Computed values

Measurements on Eu2O2(SO4) (C2/c) find a volume of 12.36 Å³/atom (diffraction). We ran revPBE+D3 on monoclinic Eu₂O₂(SO₄) (C2/c) and found that its average volume per atom is 12.6 Å³/atom.
In the lab, GaSb (F-43m) shows a bulk modulus of 56.1 GPa (4-coordinated). When zinc-blende GaSb (F-43m) is calculated with DFT (r2SCAN), the incompressibility is 53 GPa.
In experiments on KBH4 (P42/nmc), a = 4.7, c = 6.598 Å (10 K, X-ray powder diffraction). We ran DFT (r2SCAN) on tetragonal KBH₄ (P4₂/nmc) and found that its cell length c is 6.556 angstrom.
We ran r2SCAN+rVV10 on triclinic TlInP₂Se₆ (P1̄) and found that its theoretical minimum direct energy gap is 1.86 eV.
Experiment gives Li2In2SiS6 (Cc) a band gap of 3.61 eV (powder). We ran HSE06 with spin-orbit coupling on monoclinic Li₂In₂SiS₆ (Cc) (with r2SCAN cell and atomic positions) and found that its theoretical bandgap energy is 3.26 eV.
Experiment gives AuTeI (P21/c) an optical gap of 0.9 eV (approximate value, spectral reflectance). When monoclinic AuTeI (P2₁/c) is calculated with DFT (r2SCAN), the theoretical bandgap energy is 1.16 eV.
We ran BLYP on B2 LuIr (Pm-3m) and found that its net magnetic moment μ is 0.00 μ_B/atom.
In the lab, RhSb3 (Im-3) shows a bulk modulus of 95 GPa (skutterudite, powder, 298 K, Birch fit below 10 GPa, B0' fixed at 6, high-pressure XRD). When RhSb3 (Im-3) is calculated with optB86b-vdW, the incompressibility is 93 GPa.
Experimentally, LiGdF4 (I41/a) has a bulk modulus of 76 GPa (Birch-Murnaghan fit). We ran B3LYP on LiGdF4 (I41/a) and found that its incompressibility is 79 GPa.
When cubic Ce₃Pd₃Bi₄ (I4̄3d) is calculated with r2SCAN+D4, the average volume per atom is 25.5 Å³/atom.
In the lab, Cr (Im-3m) shows a C44 of 100.8 GPa (single crystal, 300 K). We ran rVV10 on bcc Cr and found that its C33 is 457 GPa, its C44 is 103 GPa and its C66 is 103 GPa.
We ran r2SCAN0 on TiOCl (Pmmn) (remark: in its own antiferromagnetic order) and found that its net magnetic moment μ is 0.00 μ_B/atom.
When CuAl2 (I4/mcm) is measured, the bulk modulus is 117 GPa (powder, equation of state fit). We ran r2SCAN+rVV10 on theta-CuAl₂ and found that its incompressibility is 117 GPa.
We ran G₀W₀@r2SCAN on monoclinic Rb₃Nb₂AsSe₁₁ (Cc) (after r2SCAN+rVV10 structural relaxation) and found that its theoretical minimum direct energy gap is 2.36 eV.
Measurements on Na2W2O7 (Cmce) find a = 7.216, b = 11.899, c = 14.716 Å (diffraction, on the paper's own axes). When Na2W2O7 (Cmce) is calculated with revPBE+D3 (remark: D3 may have made this false), the unit-cell parameter a is 7.267 angstrom, the b-axis lattice constant is 12.047 angstrom and the cell length c is 14.789 angstrom.
Measurements on ZnSnAs2 (I-42d) find a Young's modulus of 97.7 GPa. We ran B3LYP on chalcopyrite ZnSnAs₂ and found that its G_iso is 33.9 GPa, its effective isotropic Young modulus Y is 83.6 GPa, its polycrystalline Poisson's ratio ν is 0.232, its C11 is 82.7 GPa, its C12 is 36.2 GPa and its C13 is 36.3 GPa.
In the lab, LaPO4 (P21/c) shows a bulk modulus of 99 GPa (monazite). When monoclinic LaPO₄ (P2₁/c) is calculated with RPBE, the incompressibility is 86 GPa.
In experiments on Mg3Al2Si3O12 (Ia-3d), the formation enthalpy is -6286.5 kJ/mol (pyrope, 298 K, assessed for consistency with phase equilibria). We ran DFT (LDA) on pyrope (Mg₃Al₂Si₃O₁₂) and found that its enthalpy of formation is -3.22 eV atom⁻¹.
In experiments on K2Ce(PO4)2 (I41/amd), the volume is 15.86 Å³/atom (diffraction). We ran PBE0 on tetragonal K₂Ce(PO₄)₂ (I4₁/amd) and found that its average volume per atom is 15.9 Å³/atom.
When δ3-MoN is calculated with r2SCAN0, the net magnetic moment μ is 0.05 μ_B/atom.
When orthorhombic SrGa₂S₄ (Fddd) is calculated with DFT (LDA), the average volume per atom is 22.1 Å³/atom.
Experiment gives CdIn2Te4 (I-4) a = 6.205, c = 12.4 Å (thiogallate). We ran r2SCANh on defect chalcopyrite CdIn₂Te₄ and found that its unit-cell parameter a is 6.362 angstrom and its cell length c is 12.524 angstrom.
We ran r2SCAN+rVV10, corrected for spin-orbit coupling on trigonal Rb₃Sb₂Br₉ (P3̄m1) and found that its enthalpy of formation is -1.27 eV atom⁻¹.
In the lab, ZnTe (F-43m) shows a band gap of 2.25 eV (sphalerite, at Γ). We ran LAK on ZnTe (F-43m) and found that its theoretical bandgap energy is 1.74 eV.
We ran DFT-PBE on K4Ge(P2S6)2 (C2/c) and found that its enthalpy of formation is -0.68 eV atom⁻¹.
When zircon-type ScPO₄ (I4₁/amd) is calculated with DFT-PBEsol (remark: without LO-TO splitting), the highest-frequency Γ mode without LO–TO splitting is 1060 cm^-1.
When A15 V₃Ga (Pm3̄n) is calculated with B3LYP, the spin moment per V atom is 1.70 Bohr magnetons.
Experiment gives AgBr (Fm-3m) a highest zone-centre phonon of 85 cm⁻¹ (25 K, far-infrared reflection). When B1 AgBr is calculated with AM05 (remark: without LO-TO splitting), the highest-frequency Γ mode without LO–TO splitting is 77 cm^-1.
As measured, CuGeO3 (Pmma) has an electronic permittivity of 3 (along y). We ran DFT-PBE on orthorhombic CuGeO₃ (Pmma) and found that its electronic part of the relative permittivity (εel) is 5.14.
When hexagonal Sc₅Si₃ (P6₃/mcm) is calculated with DFT (r2SCAN), the average volume per atom is 19.7 Å³/atom.
Measurements on Bi2Se3 (R-3m) find a = 4.14, c = 28.59 Å. When rhombohedral Bi2Se3 (R-3m) is calculated with B3LYP (remark: it relaxed far from the starting structure), the unit-cell parameter a is 4.238 angstrom and the cell length c is 43.194 angstrom.
When FeSi (P213) is measured, the formation enthalpy is -80.4 kJ/mol (298 K). When ε-FeSi is calculated with r2SCAN-L, the enthalpy of formation is -0.31 eV atom⁻¹.